- tetragonal PtScSr in P4/nmm: r2SCAN+rVV10 volume 26.7 Å3/atom
- orthorhombic PtMn₃Ti₄ in Pmmm: r2SCAN volume 13.8 Å3/atom
- orthorhombic ZnMg₈N₆ in Fmmm: r2SCAN volume 16.4 Å3/atom
- orthorhombic BiAgSCl₂ in Cmcm: r2SCAN+rVV10 volume 23.7 Å3/atom [expt.: volume = 24.02 Å³/atom (diffraction)]
- Cu4O3 in I41/amd: PBEsol volume 11.7 Å3/atom [expt.: volume = 12.09 Å³/atom (diffraction)]
- tetragonal indium monotelluride in I4/mcm: r2SCAN+rVV10 volume 32.0 Å3/atom [expt.: InTe (Fm-3m): volume = 29.22 Å³/atom (diffraction)]
- monoclinic Mn₂P₄O₁₃ in P2₁/c: r2SCAN+U volume 12.3 Å3/atom
- RbTlGeS3 in C2/m: r2SCAN+rVV10 volume 28.3 Å3/atom
- tetragonal Ni₂Sr₃H₉ in I4/mmm: r2SCAN volume 10.6 Å3/atom
- Ca8As5Br in I-4: r2SCAN volume 25.8 Å3/atom
- wolframite-type ScNbO4 in P2/c: r2SCAN volume 11.6 Å3/atom
- orthorhombic iron uranate in Pca2₁: r2SCAN+U volume 12.7 Å3/atom [expt.: FeUO4 (Pbcn): volume = 12.42 Å³/atom (diffraction)]
- antiperovskite AlTi₃N: r2SCAN volume 13.9 Å3/atom
- GaSbO4 in I41md: r2SCAN volume 10.8 Å3/atom
- Mn2Fe5Al in I4/mmm: r2SCAN volume 12.4 Å3/atom
- cubic TiGeF₆ in Fm3̄m: r2SCAN volume 17.2 Å3/atom